1. 1T-titanium diselenide: PBE0 compression modulus 18 GPa
2. CsSbSe₂ (P2₁/c): r²SCAN0 volume 37 Å^3/atom; vs measured: volume 35.65 Å³/atom (diffraction)
3. chromium germanium carbide MAX phase: BLYP compression modulus 153 GPa; vs measured: bulk modulus 182 GPa (compression to 50 GPa)
4. Tl₂Hg₃Se₄ (thallium mercury selenide) (C2/c): HSE06 hybrid DFT calculated lowest direct bandgap 2.26 eV; vs measured: optical gap 1.57 eV (at an unstated temperature)